First-principles data

At the HISS level, CuNbSn (space group P63/mmc) (remark: without LO-TO splitting) shows an ω_max(Γ) of 216 cm⁻¹.
At the r2SCAN level, L12 Ir3Ti (space group Pm-3m) shows a unit cell dimension a of 3.851 Å, a ρ of 18.16 g/cc, an average nearest-neighbor distance of 2.723 Å, a min. Ir–1NN distance of 2.723 Å and a maximum distance from Ir to its first-shell neighbors of 2.723 Å. In the lab, it shows a = 3.845 Å (diffraction).